2H-WTe<sub>2</sub> [P6<sub>3</sub>/mmc, hexagonal], two-dimensional structure, 2 layers by DFT (r2SCAN) → CBM depth below vacuum 3.63 eV
α-GeSe [Pnma, orthorhombic], two-dimensional structure, 1 layer by HSE06@PBE → calculated band gap 1.62 eV [expt.: GeSe (Pnma): band gap = 1.26 eV (nanostructure, 4 layers, diffuse reflectance)]
ZnIn2S4, Cl substituting for S (next to 3 Zn) in a sheet, 1 in 16 by DFT-PBE → lattice parameter a 3.942 Å, z<sub>max</sub> − z<sub>min</sub> of the atomic positions 9.601 Å, average nearest-neighbor distance at the 3-coordinate dopant site 2.535 Å, relative variation of the area per atom 1.226 %
rhombohedral Cd<sub>2</sub>Hg<sub>2</sub>SeTe<sub>3</sub> [R3m, rhombohedral], Sb<sub>Hg</sub> defect (next to 4 Te), 1 in 8 by DFT (r2SCAN) → lattice parameter a 4.596 Å, c 45.28 Å, average nearest-neighbor distance at the 4-coordinate dopant site 2.999 Å, ΔV<sub>atom</sub>/V<sub>atom</sub> 1.967 %
rhombohedral B<sub>2</sub>O<sub>3</sub> [R-3c, rhombohedral], two-dimensional structure, 4 layers by SCAN → CBM depth below vacuum 2.10 eV
monoclinic ordered In<sub>0.5</sub>Ga<sub>0.5</sub>P [Cm, monoclinic] by PBE+D3 (remark: doubtful: it includes the strain energy of another functional's geometry) → energy relative to the composition-weighted average of GaP and InP in their P63mc forms 10.36 meV/atom
hexagonal CrSi<sub>2</sub> (0001) surface, 8.4 Å film by SevenNet-0 (machine-learned potential) → surface energy per unit area 1.51 J/m2
ordered PbTe0.25S0.25Se0.5 [I4/mmm] by revPBE (remark: doubtful: the cell and its end members may not have kept one structure) → energy relative to the composition-weighted average of Pb<sub>2</sub>SSe and Pb<sub>2</sub>TeSe in their P4/mmm forms 6.981 meV/atom
CrB-type YGe (010) surface [Cmcm, orthorhombic], 21.5 Å film by SCAN → DOS within ~0.2 eV of E<sub>F</sub> 0.506 states/eV per atom
α-cristobalite SiO<sub>2</sub> by DFT (r2SCAN) → lattice parameter a 4.990 Å, c 6.932 Å, density 2.312 g cm⁻³, average distance from each atom to its closest neighbor 1.612 Å, shortest interatomic distance 1.612 Å [expt.: a = 4.97, c = 6.93 Å (low cristobalite), density = 2.26 g/cm³ (cristobalite, X-ray density, phase in fly ash sintered at 1200 C, X-ray diffraction)]
tetragonal GeSi<sub>5</sub> [I-4m2, tetragonal] by HSE06@PBE → calculated maximum gap around the Fermi energy 1.115 eV, calculated energy gap between occupied and unoccupied states 1.115 eV
VGeSn [Fdd2], (010) surface, 11.2 Å film by DFT-PBEsol → average distance from each atom to its closest neighbor 2.599 Å, z<sub>max</sub> − z<sub>min</sub> of the slab's atomic positions 9.731 Å, shortest interatomic distance 2.492 Å
HfPtSSe3 [Cm] by DFT (LDA) (remark: doubtful: it includes the strain energy of another functional's geometry) → formation energy from the elements -0.88 eV per atom
orthorhombic TiPtSi<sub>2</sub> (100) surface [Pmn2<sub>1</sub>, orthorhombic], 3.6 Å film by DFT-PBE → CBM depth below vacuum 3.82 eV
ZnS [P42/mnm], (001) surface, 11.4 Å film by DFT (r2SCAN) → valence band maximum below the vacuum level 6.31 eV [expt.: ZnS (phase not stated): ionisation energy = 7.5 eV (photothreshold)]
orthorhombic AuIn<sub>2</sub>Sn<sub>2</sub> [Aea2, orthorhombic] by PET-OMat-S (machine-learned potential) → arithmetic mean of the Voigt and Reuss shear moduli 11.97 GPa, Young's modulus (Voigt–Reuss–Hill average) 33.13 GPa, Poisson's ratio (Voigt–Reuss–Hill average) 0.384